Crystal; Space group; System; expt.; Method; Volume [Å³ per atom]
SnCd3S2Se2; P3m1; -; -; PBEsol+U; 28.2
Zn5NiO6; P3m1; under biaxial strain of -2% in the (0001) plane; -; CHGNet 0.3.0 (machine-learned potential); 12.2
MgZnO2; P3m1; -1.6% uniaxial strain along [0001]; -; PET-OMat-S (machine-learned potential); 12.2
β-quartz silica; -; ε_[1-100] = +2.4%, uniaxial; unstrained SiO2 (P6222): volume 13.23 Å³/atom (diffraction); DFT (PBE); 14.1
Ni2Co3Si10; I4/mmm; -; -; GFN1-xTB (tight binding); 14.1
Al2IrTa; I-4m2; -; -; MACE-MPA-0 (machine-learned potential); 15.3
MoSnCaO6; P312; -; -; r2SCAN meta-GGA; 13.3
IrFeP; Amm2; -; -; DFT (PBE); 12.8
GeSb2Se4; I-4m2; P = 8 GPa; -; PET-OMAD-S (machine-learned potential); 22.6
ScKCs2I6; Fm-3m; -; -; r2SCAN meta-GGA; 48.0
CuAu-ordered Ga0.5Al0.5N; -; under biaxial strain of -1% in the (110) plane; -; DFT (PBE); 11.1
Pt3Pd3GeSi2; Amm2; +1.2% biaxial strain in the (001) plane; -; DFT (PBEsol); 14.5